Computed values

crystal, symmetry, method, result, lab value
SnGa2Te, "I-42d, tetragonal", r²SCAN+rVV10, E_form -0.2 eV/atom, -
InSb2Se, "P2_1/m, monoclinic", HSE06, calculated band gap in the presence of spin-orbit coupling 0.00 eV, -
KNbOBr4, C2, r²SCAN+rVV10, in-plane conduction-band effective mass 1.5 mₑ; electron density-of-states effective mass 5.5 mₑ; electron effective density of states (Nc) at 300 K 3.3e+20 cm^-3; energy difference between the first and second conduction bands 0.64 eV; hole eff. mass 2.9 mₑ; in-plane hole mass 2.3 mₑ, -
Sc4SbAsTe2, P2/m, r2SCAN, partial DOS of Sc 3d states at EF per eV and Sc atom 0.90; partial DOS of Sb 5s states at EF per eV and Sb atom 0.004; partial DOS of Sb 5p states at EF per eV and Sb atom 0.070; partial DOS of As 4s states at EF per eV and As atom 0.006; partial DOS of As 4p states at EF per eV and As atom 0.049; partial DOS of Te 5s states at EF per eV and Te atom 0.004, -
TaMn2Pt, P4/mmm, r2SCAN, reflectance at 450 nm 56 %; reflectance at 550 nm 60 %; reflectance at 633 nm 57 %; reflectance at 650 nm 57 %, -
Ga2PdZr, "Pnma, orthorhombic", r2SCAN, zirconium electric field gradient (Vzz) -1.82 ×10²¹ V/m²; Zr quadrupolar asymmetry parameter ηQ 0.56; unsigned quadrupole coupling constant (QCC) of Zr 7.75 MHz; frequency of the uppermost Zr NQR line 2.21 MHz; palladium electric field gradient (Vzz) -2.36 ×10²¹ V/m²; Pd quadrupolar asymmetry parameter ηQ 0.69, -
Sc3Co4P4, Immm, r2SCAN, mean atoms-in-molecules (AIM) charge on Sc 1.57 e; mean atoms-in-molecules (AIM) charge on Co -0.07 e; mean atoms-in-molecules (AIM) charge on P -1.11 e, -
UCeTl2O6, "Fm-3m, cubic", r2SCAN, effective mass of electrons 47.00 mₑ, -
In5PtY, "P4/mmm, tetragonal", r2SCAN, Fermi-level density of states 0.38 per eV per atom, -
CuNi3ScB, "P6/mmm, hexagonal", r2SCAN, interband part of Im ε(ω) at a photon energy of 0.5 eV 73; interband part of Im ε(ω) at a photon energy of 0.75 eV 49; interband part of Im ε(ω) at a photon energy of 1 eV 44; interband part of Im ε(ω) at a photon energy of 1.25 eV 34; interband part of Im ε(ω) at a photon energy of 1.5 eV 28; interband part of Im ε(ω) at a photon energy of 2 eV 15, -
lithium tetraborate (Li2B4O7), "I4_1cd, tetragonal", r²SCAN shifted to the HSE06 gap, long-wavelength limit of the optical refractive index n∞ 1.57; electronic dielectric constant 2.47; optical constant n at 589 nm 1.58; long-wavelength refractive-index anisotropy 0.041; birefringence (λ = 589 nm) 0.042; Abbe's number 90, "refractive index 1.6325 (single crystal, at 365.015 nm, in the basal plane, 298 K), size of the birefringence 0.055 (at 1014 nm)"
FrAgCu2Se2, C2/m, r²SCAN+rVV10, energy spacing of the two uppermost valence bands 0.10 eV, -
Ba3Tc2O7, I4/mmm, r2SCAN, volume per atom 15 Å3/atom, -
MnTl2Na2O6, "C2/m, monoclinic", r²SCAN shifted to the HSE06 gap, refractive index at 589 nm approximately along c* 2.08; refractive index n at 3° from [100] (λ = 589 nm) 2.47; b-axis refractive index at 589 nm 2.51, -
GaAgSr, "C2/m, monoclinic", r2SCAN, gallium electric field gradient (Vzz) 4.52 ×10²¹ V/m²; Ga quadrupolar asymmetry parameter ηQ 0.74; unsigned quadrupole coupling constant (QCC) of Ga 18.7 MHz; frequency of the uppermost Ga NQR line 10.2 MHz, -
Al9Ir3Hf2, "Cmcm, orthorhombic", r2SCAN, single-crystal elastic constant C11 319 GPa; single-crystal elastic constant C12 101 GPa; single-crystal elastic constant C13 82.8 GPa; single-crystal elastic constant C22 325 GPa; single-crystal elastic constant C23 84.0 GPa; single-crystal elastic constant C33 293 GPa, -
CsAu(IO3)4, C2, r2SCAN, B0 19 GPa, -
C10H8F2O2, "P-1, triclinic", r²SCAN+rVV10, effective mass of holes at an angle of 5° to [1−11] 6.3 mₑ; effective mass of holes at an angle of 19° to [110] 23 mₑ; effective mass of holes at an angle of 19° to [011] 35 mₑ, -
YCu2Zn3, P6/mmm, r2SCAN, E_form -0.3 eV/atom, -
InMnNi2, "I4/mmm, tetragonal", r2SCAN, reflectance trough wavelength 420 nm; R_min at the reflectivity dip 36 %, -
quadruple perovskite Mn4Cu3SmO12, "Im-3, cubic", r²SCAN+U, mean atoms-in-molecules (AIM) charge on Sm 2.21 e; mean atoms-in-molecules (AIM) charge on Cu 1.22 e; mean atoms-in-molecules (AIM) charge on Mn 1.97 e; mean atoms-in-molecules (AIM) charge on O -1.15 e, -
pyrochlore Ru2Tm2O7, -, r2SCAN, maximum atomic-sphere spin moment excluding 4f moments 1.18 μB, -
Ga6Mn, "P2_1/m, monoclinic", r2SCAN, maximum spin moment within an atomic sphere 2.87 μB, -
tungsten diselenide (WSe2), "P6_3mc, hexagonal", r²SCAN+rVV10, electron density-of-states effective mass 1.9 mₑ; electron effective density of states (Nc) at 300 K 6.3e+19 cm^-3; energy difference between the first and second conduction bands 0.04 eV; hole eff. mass 0.84 mₑ; density-of-states mass md* for holes 0.85 mₑ; VB effective density of states at 300 K 2e+19 cm^-3, "WSe2 (1H monolayer, P63/mmc): hole mass 0.4 m_e (monolayer, doped, scanning SET compressibility)"